Computed values

SnHgPb2S4 (Pmm2)
functional: PET-OMAD-S (machine-learned potential)
softest optical mode frequency at q = 0 (negative if unstable): -35.73 cm^-1

Bi2MgO6 (C2/m)
functional: PBEsol
softest optical mode frequency at q = 0 (negative if unstable): -103.3 cm^-1

Ru2La2GeSi (P4mm), at 4 GPa
functional: HSEsol
density of electronic states g(E) within roughly 0.2 eV on either side of the Fermi level: 0.623 states/eV per atom

BaCaCu (P4/nmm), on the lattice of BaCaZn
functional: r2SCAN+SOC
density of electronic states g(E) within roughly 0.2 eV on either side of the Fermi level: 0.952 states/eV per atom

ZrMoSe3Te (P3m1), at 4 GPa
functional: r2SCAN+rVV10
remark: without LO-TO splitting
highest optical phonon frequency at Γ: 339 cm^-1

Al2Co3Si (P4/mmm)
functional: SevenNet-0 (machine-learned potential)
V/N: 11.3 Å3/atom

titanium ditelluride (TiTe2) (P63mc), +4.5% biaxial strain in the (0001) plane
functional: v2-sregTM
computed electronic band gap: 0.00 eV
experiment: unstrained TiTe2 (P-3m1): band gap = 0 eV (metallic, no gap)

In3GaAlN5 (R3m)
functional: GW (G₀W₀@HSE06)
computed lowest direct bandgap: 1.268 eV